Relaxed structures from a DFT study of Gd on Ge's site in GeO2 (P42/mnm)

They can include metastable forms and reference structures, such as a clean host or a free molecule. Learned potentials proposed many of the starting structures, and made any amorphous part.

A periodic cell (GdGe31O64, charge -1), relaxed in DD-RSH-CAM with forces of up to 0.20 eV/Å left:
96
Lattice="0 8.8233 -5.7402 8.8233 0 -5.7402 -8.8233 0 -5.7402" pbc="T T T"
O 0.892 7.924 -15.578
O -1.38 7.426 -14.327
Ge 0.011 8.805 -14.266
Ge 4.406 8.821 -14.349
O 0.853 3.555 -12.926
O -0.863 5.239 -12.899
Ge -2.212 6.614 -12.907
Ge 2.219 6.598 -12.909
O -3.574 7.966 -12.907
O 0.856 7.96 -12.865
O 5.26 7.962 -12.927
O -1.302 2.967 -11.48
O 3.119 3.129 -11.48
Ge 0.009 4.393 -11.48
Ge 4.407 4.409 -11.48
O 1.361 5.747 -11.48
O 5.688 5.695 -11.48
O -3.071 5.762 -11.48
O -5.808 7.492 -11.48
O -1.366 7.453 -11.48
O 3.069 7.456 -11.48
Ge -4.433 8.818 -11.48
Ge 4.425 8.807 -11.48
O -3.571 3.563 -10.064
O -0.863 5.238 -10.061
Ge -2.212 6.614 -10.053
Ge 2.219 6.598 -10.051
O -3.574 7.966 -10.052
O 0.855 7.96 -10.094
Ge -2.241 2.234 -9.988
Ge 2.266 2.249 -10.032
O 0.853 3.555 -10.033
O 5.25 3.566 -10.033
O -5.276 5.27 -10.048
O 3.552 5.265 -10.031
Ge -6.653 6.646 -10.017
Ge 6.569 6.551 -10.034
O 5.26 7.963 -10.032
O -0.961 0.956 -9.684
Ge 0.011 8.805 -8.692
O -3.139 1.403 -8.57
O 1.39 1.372 -8.587
O 5.684 1.403 -8.649
O -5.749 3.075 -8.627
O -1.411 3.133 -8.57
O 3.074 3.075 -8.593
O 7.413 3.133 -8.649
Ge -4.424 4.418 -8.612
Ge -0.004 4.41 -8.61
Ge 4.4 4.418 -8.608
Ge 8.819 4.41 -8.609
O -7.454 5.727 -8.583
O -3.08 5.742 -8.626
O 1.37 5.727 -8.636
O 5.744 5.742 -8.593
O -5.734 7.448 -8.584
O -1.38 7.426 -8.633
O 3.089 7.448 -8.636
Ge 4.406 8.821 -8.61
O 0.892 7.924 -7.382
O -5.261 0.851 -7.182
O 3.579 0.858 -7.158
Ge -6.558 2.248 -7.187
Ge -2.225 2.218 -7.162
Ge 2.202 2.204 -7.168
Ge 6.583 2.234 -7.232
O -3.574 3.566 -7.186
O 0.85 3.566 -7.167
O 5.253 3.563 -7.155
O -5.271 5.265 -7.188
O -0.857 5.255 -7.183
O 3.547 5.27 -7.171
Ge -2.255 6.552 -7.185
Ge 2.17 6.646 -7.202
O -0.858 0.852 -7.12
Ge -0.009 0.003 -5.74
Gd 8.644 0.172 -5.741
O 5.85 1.294 -5.74
O -3.078 1.364 -5.74
O 1.365 1.358 -5.74
O -7.295 1.487 -5.74
O -1.371 3.072 -5.739
O 3.054 3.065 -5.74
Ge -0.002 4.427 -5.74
Ge 4.382 4.434 -5.74
O 1.325 5.8 -5.739
O -1.493 7.291 -5.74
O -0.858 0.851 -4.359
O -5.261 0.851 -4.297
O 3.579 0.858 -4.321
Ge -2.225 2.218 -4.317
Ge 2.203 2.205 -4.312
O 0.85 3.566 -4.312
O -0.857 5.255 -4.297
O 1.39 1.372 -2.893
O -0.962 0.956 -1.795

A periodic cell (GdGe31O64, net moment 1 μB), relaxed in DD-RSH-CAM with forces of up to 0.31 eV/Å left:
96
Lattice="0 8.8233 -5.7402 8.8233 0 -5.7402 -8.8233 0 -5.7402" pbc="T T T"
O 0.9 7.916 -15.562
O -1.339 7.442 -14.342
O 0.856 3.553 -12.93
O -0.856 5.243 -12.906
Ge -2.201 6.614 -12.907
Ge 2.209 6.608 -12.917
O -3.559 7.968 -12.91
O 0.836 7.981 -12.87
O 5.263 7.96 -12.93
O -1.294 2.954 -11.482
O 3.108 3.127 -11.486
Ge 0.013 4.394 -11.484
Ge 4.393 4.423 -11.476
O 5.689 5.707 -11.486
O -3.066 5.755 -11.483
O 1.358 5.753 -11.489
O -5.803 7.48 -11.466
O -1.36 7.451 -11.478
O 3.063 7.459 -11.489
Ge 4.423 8.803 -11.484
O -3.565 3.558 -10.067
O -5.242 5.236 -10.052
O -0.861 5.233 -10.063
Ge -2.206 6.606 -10.051
Ge 2.215 6.601 -10.053
O -3.571 7.961 -10.051
O 0.86 7.956 -10.084
Ge -2.254 2.248 -9.983
Ge 2.267 2.254 -10.042
O 0.853 3.549 -10.034
O 5.238 3.578 -10.034
O 3.545 5.272 -10.032
Ge -6.528 6.521 -10.04
Ge 6.562 6.548 -10.042
O 5.267 7.963 -10.034
O -0.968 0.965 -9.671
O 5.673 1.416 -8.652
O 7.4 3.145 -8.652
Ge 0.018 8.799 -8.687
O 1.375 1.331 -8.601
O -3.142 1.411 -8.564
O -5.741 3.069 -8.627
O -1.418 3.136 -8.564
O 3.061 3.063 -8.592
Ge -4.404 4.397 -8.597
Ge -0.002 4.41 -8.609
Ge 4.391 4.426 -8.613
O -3.075 5.734 -8.626
O 1.365 5.733 -8.633
O -7.461 5.75 -8.614
O 5.754 5.756 -8.592
O -1.371 7.422 -8.631
O -5.757 7.455 -8.614
O 3.083 7.452 -8.633
Ge 4.407 8.819 -8.609
Ge -0.07 0.064 -8.445
O 0.877 7.939 -7.344
O -5.261 0.841 -7.176
O 3.575 0.85 -7.165
Ge -6.559 2.235 -7.188
Ge 2.203 2.194 -7.167
Ge 6.572 2.245 -7.239
O -3.578 3.57 -7.171
O 0.848 3.552 -7.17
O 5.254 3.562 -7.168
O -5.276 5.269 -7.2
O -0.847 5.255 -7.177
O 3.548 5.269 -7.171
Ge -2.242 6.552 -7.187
Ge 2.159 6.657 -7.204
O -0.889 0.883 -7.072
Ge -2.248 2.241 -7.15
Gd 8.557 0.258 -5.783
Ge 4.404 4.412 -5.761
Ge -4.419 0 -5.738
Ge -0.007 0 -5.714
O 5.864 1.286 -5.742
O -3.089 1.375 -5.731
O 1.366 1.353 -5.737
O -7.296 1.456 -5.73
O -1.382 3.083 -5.731
O 3.062 3.06 -5.743
Ge -0.007 4.412 -5.738
O 1.337 5.796 -5.726
O -1.463 7.289 -5.73
O -0.856 0.849 -4.351
O -5.267 0.845 -4.298
O 3.584 0.854 -4.323
Ge -2.227 2.221 -4.313
Ge 2.211 2.2 -4.311
O 0.855 3.564 -4.311
O -0.852 5.26 -4.298
Ge -4.406 0.005 -2.874
O 1.395 1.364 -2.891
Ge -0.012 4.399 -2.874
O -0.977 0.972 -1.828

A periodic cell (GdGe31O64, charge +1), relaxed in HSE06 with forces of up to 0.32 eV/Å left:
96
Lattice="0 8.8233 -5.7402 8.8233 0 -5.7402 -8.8233 0 -5.7402" pbc="T T T"
O 0.891 7.924 -15.594
O -1.329 7.439 -14.349
O 0.856 3.541 -12.929
O -0.859 5.238 -12.902
Ge -2.196 6.605 -12.907
Ge 2.202 6.614 -12.911
O -3.554 7.961 -12.911
O 0.846 7.971 -12.876
O 5.276 7.96 -12.929
Gd -0.32 0.314 -11.474
O -1.287 2.941 -11.48
O 3.096 3.129 -11.48
Ge 0.015 4.393 -11.48
Ge 4.38 4.437 -11.48
O -3.067 5.749 -11.481
O 5.689 5.721 -11.48
O 1.351 5.755 -11.479
O -5.804 7.48 -11.477
O -1.353 7.453 -11.479
O 3.062 7.466 -11.479
Ge 4.424 8.802 -11.48
O -3.568 3.561 -10.057
O -0.859 5.238 -10.058
Ge -2.198 6.603 -10.052
O 0.845 7.972 -10.081
Ge 2.266 2.24 -10.044
Ge -2.266 2.259 -9.974
O 0.854 3.539 -10.028
O 5.238 3.579 -10.049
O -5.251 5.244 -10.048
O 3.535 5.282 -10.023
Ge -6.546 6.54 -10.032
Ge 2.202 6.615 -10.047
Ge 6.577 6.551 -10.043
O -3.554 7.96 -10.048
O 5.277 7.962 -10.028
O -0.986 0.979 -9.65
O 5.665 1.419 -8.657
O 7.397 3.152 -8.657
Ge -4.408 0.005 -8.604
O 1.379 1.322 -8.609
O -3.158 1.419 -8.56
O -5.754 3.062 -8.623
O 3.068 3.063 -8.594
O -1.426 3.152 -8.56
Ge -4.413 4.406 -8.592
Ge -0.012 4.401 -8.604
Ge 4.407 4.41 -8.626
O -3.068 5.747 -8.623
O 5.754 5.748 -8.594
O -7.473 5.754 -8.613
O 1.351 5.754 -8.605
O -1.328 7.438 -8.613
O -5.761 7.466 -8.613
O 3.062 7.466 -8.605
Ge -0.056 0.05 -8.459
O 0.889 7.929 -7.357
O -5.268 0.839 -7.175
O 3.579 0.853 -7.161
Ge -6.559 2.237 -7.175
Ge -2.25 2.243 -7.152
Ge 2.212 2.19 -7.167
Ge 6.555 2.262 -7.244
O 0.855 3.547 -7.171
O -3.587 3.58 -7.168
O 5.254 3.563 -7.163
O 3.571 5.246 -7.169
O -5.288 5.282 -7.197
O -0.846 5.262 -7.176
Ge 2.274 6.542 -7.184
Ge -2.244 6.552 -7.175
O -0.89 0.883 -7.086
Ge -4.409 0.006 -5.738
Ge -0.007 0.001 -5.74
O 1.364 1.346 -5.738
O 5.875 1.28 -5.739
O -7.305 1.413 -5.737
O -3.101 1.379 -5.738
O -1.386 3.095 -5.738
O 3.068 3.061 -5.74
Ge -0.013 4.402 -5.739
Ge 4.417 4.4 -5.738
O 1.337 5.797 -5.737
O -1.421 7.299 -5.738
O -0.886 0.879 -4.39
O -5.269 0.84 -4.301
O 3.579 0.853 -4.318
Ge -2.249 2.242 -4.324
Ge 2.214 2.191 -4.312
O 0.857 3.547 -4.308
O -0.846 5.262 -4.301
Ge -0.057 0.049 -3.017
Ge -4.406 0.005 -2.874
O 1.379 1.321 -2.872
Ge -0.012 4.399 -2.874
O -0.988 0.982 -1.831

A periodic cell (GdGe31O64, charge -1), relaxed in r2SCAN with forces of up to 0.12 eV/Å left:
96
Lattice="0 8.8233 -5.7402 8.8233 0 -5.7402 -8.8233 0 -5.7402" pbc="T T T"
O 0.892 7.924 -15.615
O -1.362 7.44 -14.332
Ge 0.013 8.804 -14.278
Ge 4.407 8.821 -14.35
O 0.856 3.541 -12.927
O -0.871 5.247 -12.898
Ge -2.208 6.615 -12.907
Ge 2.216 6.6 -12.91
O 0.868 7.948 -12.869
O -3.56 7.961 -12.908
O 5.275 7.96 -12.927
O -1.3 2.976 -11.48
O 3.109 3.119 -11.48
Ge 0.006 4.388 -11.48
Ge 4.408 4.409 -11.48
O 1.354 5.735 -11.48
O 5.698 5.707 -11.48
O -3.078 5.757 -11.48
O -5.788 7.487 -11.48
O -1.351 7.464 -11.48
O 3.08 7.462 -11.48
Ge -4.431 8.818 -11.48
Ge 4.429 8.81 -11.48
O -3.571 3.564 -10.068
O -0.871 5.247 -10.061
Ge -2.208 6.615 -10.053
O 0.868 7.948 -10.09
O -3.56 7.96 -10.051
Ge -2.247 2.24 -9.994
Ge 2.255 2.239 -10.032
O 0.856 3.541 -10.032
O 5.258 3.558 -10.037
O -5.287 5.281 -10.046
O 3.548 5.27 -10.036
Ge -6.645 6.638 -10.023
Ge 2.216 6.601 -10.05
Ge 6.577 6.562 -10.033
O 5.275 7.96 -10.032
O -0.971 0.965 -9.692
Ge 0.013 8.804 -8.681
O -3.156 1.405 -8.573
O 1.377 1.355 -8.592
O 5.667 1.404 -8.646
O -5.747 3.078 -8.631
O 3.076 3.078 -8.589
O 7.412 3.15 -8.646
O -1.412 3.15 -8.573
Ge -4.424 4.417 -8.612
Ge -0.004 4.41 -8.61
Ge 4.4 4.417 -8.607
Ge 8.819 4.41 -8.61
O -7.458 5.717 -8.586
O -3.083 5.741 -8.63
O 1.366 5.717 -8.633
O 5.74 5.741 -8.589
O -1.362 7.44 -8.628
O -5.724 7.452 -8.586
O 3.099 7.452 -8.633
Ge 4.407 8.821 -8.61
O 0.892 7.924 -7.344
O -5.273 0.852 -7.182
O 3.569 0.865 -7.158
Ge -6.568 2.239 -7.187
Ge -2.221 2.215 -7.165
Ge 2.202 2.202 -7.167
Ge 6.577 2.239 -7.225
O -3.565 3.558 -7.183
O 0.856 3.553 -7.168
O 5.252 3.564 -7.151
O -5.276 5.27 -7.184
O -0.858 5.266 -7.183
O 3.536 5.281 -7.174
Ge -2.246 6.562 -7.186
Ge 2.179 6.638 -7.196
O -0.867 0.861 -7.128
Ge -0.007 0.001 -5.74
Gd 8.632 0.183 -5.741
O 1.354 1.344 -5.74
O 5.841 1.293 -5.739
O -3.088 1.355 -5.739
O -7.318 1.457 -5.74
O -1.363 3.081 -5.74
O 3.059 3.071 -5.74
Ge -0.002 4.425 -5.74
Ge 4.379 4.439 -5.74
O 1.33 5.781 -5.74
O -1.464 7.312 -5.74
O -0.867 0.861 -4.351
O -5.273 0.852 -4.297
O 3.569 0.865 -4.322
Ge -2.221 2.214 -4.314
Ge 2.202 2.202 -4.312
O 0.855 3.553 -4.311
O -0.859 5.266 -4.297
O 1.377 1.355 -2.888
O -0.971 0.964 -1.786

A periodic cell (GdGe31O64, charge +1, net moment 2 μB), relaxed in DD-RSH-CAM with forces of up to 0.36 eV/Å left:
96
Lattice="0 8.8233 -5.7402 8.8233 0 -5.7402 -8.8233 0 -5.7402" pbc="T T T"
O 0.893 7.923 -15.58
O -1.337 7.441 -14.345
O 0.854 3.548 -12.928
O -0.854 5.238 -12.903
Ge -2.197 6.606 -12.908
Ge 2.204 6.612 -12.914
O -3.559 7.965 -12.909
O 0.838 7.979 -12.875
O 5.269 7.963 -12.928
Gd -0.319 0.314 -11.473
O -1.294 2.944 -11.48
O 3.1 3.129 -11.48
Ge 0.015 4.396 -11.479
Ge 4.38 4.438 -11.481
O -3.063 5.748 -11.481
O 5.689 5.717 -11.48
O 1.354 5.761 -11.48
O -5.801 7.467 -11.477
O -1.359 7.45 -11.479
O 3.056 7.463 -11.48
Ge 4.421 8.802 -11.479
O -3.566 3.559 -10.052
O -0.855 5.238 -10.056
Ge -2.199 6.604 -10.052
O 0.839 7.977 -10.079
Ge 2.266 2.245 -10.043
Ge -2.266 2.259 -9.97
O 0.852 3.547 -10.029
O 5.235 3.582 -10.048
O -5.24 5.233 -10.049
O 3.54 5.277 -10.023
Ge -6.528 6.522 -10.03
Ge 2.205 6.612 -10.046
Ge 6.572 6.551 -10.042
O -3.56 7.964 -10.05
O 5.27 7.964 -10.029
O -0.987 0.98 -9.644
O 5.671 1.418 -8.658
O 7.398 3.145 -8.659
Ge -4.41 0.004 -8.604
O 1.376 1.331 -8.605
O -3.152 1.418 -8.557
O -5.755 3.059 -8.623
O -1.424 3.145 -8.557
O 3.067 3.061 -8.595
Ge -4.411 4.404 -8.589
Ge -0.011 4.403 -8.604
Ge 4.41 4.407 -8.629
O -3.066 5.748 -8.623
O 5.756 5.75 -8.594
O -7.464 5.753 -8.614
O 1.361 5.752 -8.604
O -1.336 7.439 -8.617
O -5.759 7.457 -8.614
O 3.064 7.456 -8.604
Ge -0.067 0.061 -8.445
O 0.891 7.926 -7.372
O -5.269 0.836 -7.176
O 3.579 0.848 -7.163
Ge -6.558 2.243 -7.176
Ge -2.255 2.248 -7.15
Ge 2.21 2.19 -7.168
Ge 6.555 2.261 -7.247
O -3.588 3.582 -7.17
O 0.851 3.552 -7.169
O 5.255 3.562 -7.166
O 3.582 5.234 -7.167
O -5.284 5.278 -7.196
O -0.843 5.263 -7.176
Ge 2.293 6.523 -7.186
Ge -2.25 6.552 -7.177
O -0.89 0.884 -7.077
Ge -4.41 0.007 -5.738
Ge -0.006 -0.001 -5.738
O 5.872 1.288 -5.739
O -7.301 1.432 -5.738
O -3.101 1.385 -5.738
O 1.366 1.352 -5.739
O -1.392 3.095 -5.738
O 3.068 3.056 -5.74
Ge -0.014 4.403 -5.738
Ge 4.428 4.389 -5.738
O 1.349 5.794 -5.737
O -1.44 7.295 -5.738
O -0.887 0.881 -4.397
O -5.269 0.837 -4.301
O 3.579 0.848 -4.316
Ge -2.255 2.248 -4.325
Ge 2.212 2.192 -4.312
O 0.853 3.553 -4.309
O -0.843 5.263 -4.302
Ge -0.068 0.06 -3.032
Ge -4.408 0.004 -2.875
O 1.378 1.33 -2.876
Ge -0.011 4.401 -2.875
O -0.989 0.981 -1.837
